First-principles data

Task: estimate the r²SCAN result for a (1 1 2)-oriented Ca2Pd2Bi surface (Immm, no. 71).
Answer: work function φ 3.55 eV

Task: estimate the r2SCAN+rVV10 result for HgCd2S3 (Cmc2_1, no. 36).
Answer: ΔEf -0.59 eV/atom

Task: estimate the HSEsol result for YPtSb (F-43m, no. 216).
Answer: computed band gap Eg 0.89 eV
As measured, it has a band gap of 0.16 eV (high-temperature resistivity).

Task: estimate the r2SCAN+U result for a (1 0 1)-oriented CaNdAlO4 surface (I4mm, no. 107).
Answer: specific surface energy 1.58 J m⁻²

Task: estimate the r²SCAN result for KMgBi (P4/nmm, no. 129).
Answer: bulk modulus B0 22 GPa

Q: What does anisotropic Eliashberg theory in r2SCAN give for Hf2Zn (I4/mmm, no. 139)?
A: The Tc (anisotropic Eliashberg, r2SCAN) is 0.6 K.

Task: estimate the HSE06+D3 result for In2SnS (I-42d, no. 122).
Answer: HSE06 maximum zone-center phonon frequency without the non-analytical term correction 247 cm^-1

Q: What does Boltzmann equation in r2SCAN give for antifluorite Mg2Ge (Fm-3m)?
A: The off-diagonal fraction κOD/κL at 300 K (BTE, r2SCAN) is 2.10 %, the lattice thermal conductivity anisotropy ratio κ_max/κ_min at 300 K (BTE, r2SCAN) is 1.00, the lattice thermal conductivity along the least conductive direction at 300 K (BTE, r2SCAN) is 10.14 W/m-K, the r2SCAN Boltzmann-equation mean phonon linewidth relative to frequency at 300 K is 1.14 % and the average κL (r2SCAN, 300 K) is 10.1 W/m-K.
Experiment gives Mg2Ge (Fm-3m) a thermal conductivity of 0.0628 W/(cm K).

Task: estimate the r2SCAN+U result for inverse spinel NiFe2O4 (Imma).
Answer: r2SCAN+U BTE phonon MFP at 50% thermal conductivity accumulation at 300 K 175.5 nm, relative weight of four-phonon processes in the scattering of heat-conducting phonons at 300 K (r2SCAN+U Boltzmann transport) 3.7 % and enhancement of lattice thermal conductivity by isotopic purification at 300 K (r2SCAN+U) 1.0 %

Q: What does r²SCAN give for Ca2VO3 (P-3m1, no. 164)?
A: The ΔEf is -2.87 eV/atom.

Q: What does HSE06 give for Sr5CrN5 (C2/m, no. 12)?
A: The computed direct band gap is 0.77 eV and the computed band gap including spin-orbit coupling is 0.59 eV.

Task: estimate the PBEsol result for AsHS2 (Pna21).
Answer: computed band gap Eg 2.01 eV